Computed values

MgAg2Mn2O6 (R-3, no. 148); HSE12s; net spin moment: 0.55 μ_B/atom
Hf2InC MAX phase; LDA; near-Fermi-level density of states (DOS, window half-width ≈ 0.2 eV): 0.250 states/eV per atom
Ti2Cl3Br3 (Amm2), +3% biaxial strain in the (010) plane; HSE06+D3(BJ); calculated direct gap Eg,dir: 1.652 eV
NiPt (Amm2, no. 38); PBEsol+SOC; net spin moment: 0.51 μ_B/atom [expt.: Ni0.5Pt0.5 (alloy, Fm-3m): saturation moment per atom 0.22 μB (average moment per atom)]
MnFe3Co3Pt (P4mm, no. 99), -3% (001) biaxial strain, out-of-plane dimension fixed; GGA-PBEsol (remark: not the ground state); energy difference ΔE with respect to the unstrained lattice: 29.87 meV per atom; mean in-plane stress (negative in compression): -14.48 GPa
Ti3Al (P63/mmc), -2.4% biaxial strain in the (10-10) plane; r²SCAN+D3(BJ)-ATM; calculated electronic band gap: 0.00 eV [expt.: unstrained Ti3Al (P63/mmc): band gap 0 eV (metallic, no gap)]
In7P2As3Sb2 (Cm, no. 8); r²SCAN; cell volume per atom: 29.5 Å3/atom
La4GeP2Se (Imma, no. 74); vdW-DF-C09; near-Fermi-level density of states (DOS, window half-width ≈ 0.4 eV): 0.330 states/eV per atom
BaSrCaFeSe6 (P42/mmc, no. 131); HISS; calculated electronic band gap: 0.00 eV
NbAu (P4/mmm, no. 123); HSE06 (remark: without LO-TO splitting); ω_max(Γ): 178 cm^-1
Ti3TaC3 (Cmcm, no. 63), +0.8% (010) biaxial strain; GGA-PBEsol; near-Fermi-level density of states (DOS, window half-width ≈ 0.4 eV): 0.368 states/eV per atom; energy difference ΔE with respect to the unstrained lattice: 2.315 meV per atom; mean in-plane stress (negative in compression): 3.994 GPa
Mg2Au2Ga (Immm), +2% biaxial strain in the (010) plane; BLYP (remark: doubtful: it relaxed to a cell whose proportions differ from the given one's by over 8%); near-Fermi-level density of states (DOS, window half-width ≈ 0.2 eV): 0.302 states/eV per atom; energy difference ΔE with respect to the unstrained lattice: 0.764 meV per atom; mean in-plane stress (negative in compression): 0.640 GPa
Mo4N3 (I4/mmm), on the lattice of Ti4N3; GGA-PBEsol; near-Fermi-level density of states (DOS, window half-width ≈ 0.2 eV): 0.835 states/eV per atom
Ni7Au2 (P-62m); LDA (remark: doubtful: it includes the strain energy of another functional's geometry); formation energy per atom: 0.21 eV per atom
Mn2Fe2Pt3 (Imm2, no. 44); MACE-MPA-0 (machine-learned potential); minimum optical phonon frequency ω_min at the Γ point (imaginary modes negative): 55.80 cm^-1
Cs2AgCuBr6 (I4/mmm, no. 139); GGA-PBEsol; incompressibility: 17 GPa